DFT results

When Pt3PdHf2 in P4mm is calculated with HSE06, the calculated E_gap is 0.00 eV.

We ran HSE06+D3(BJ) on ordered ZnSi0.5Ge0.5Se3 in R3 and found that its calculated E_gap is 1.02 eV.

We ran HSE06 on LaPtGe3 in I4mm (-1.5% uniaxial strain along [001]) and found that its calculated E_gap is 0.00 eV.

When PbSiS2Se2 in C2 (on the lattice of GeSiS2Se2) is calculated with HSE06, the calculated E_gap is 1.14 eV.

We ran B1WC on Si2N2O in Cmc21 (+1.5% biaxial strain in the (001) plane) and found that its calculated E_gap is 6.30 eV.

We ran r²SCAN on Ni3Sn in P63/mmc (-1.6% biaxial strain in the (10-10) plane) and found that its calculated E_gap is 0.00 eV. Experimentally, unstrained Ni3Sn (P63/mmc) has a band gap of 0 eV (metallic, no gap).

When ordered Cu2SiS2Te0.5Se0.5 in Cm is calculated with GW (G₀W₀@r2SCAN), the calculated E_gap is 1.09 eV.

When Au5V in P2/m ((001)-plane biaxial strain: +1.5%, cell clamped out of plane) is calculated with HSEsol, the calculated E_gap is 0.00 eV.

When ZnCd2PbSe4 in Pm (+2.4% (001) biaxial strain) is calculated with BEEF-vdW, the calculated E_gap is 0.27 eV.

When NaTbO2 in I41/amd (+1% biaxial strain in the (001) plane) is calculated with HISS, the calculated E_gap is 6.01 eV.

We ran r2SCAN+SOC on NiMnTaTi in F-43m and found that its calculated E_gap is 0.00 eV.

We ran PBEsol on Al3Pd2Y in P6/mmm (-1.5% (10-10) biaxial strain) and found that its calculated E_gap is 0.00 eV.